According to PBE, C40 TaSi2 has a lattice constant a of 4.807 Å, a lattice constant c of 6.595 Å, a density of 8.948 g/cm³, a mean distance to the nearest neighbour of 2.583 Å and a mean distance from Ta to its 10 nearest neighbours of 2.713 Å. In the lab, it shows a = 4.77, c = 6.55 Å and a density of 9.2 g/cm³.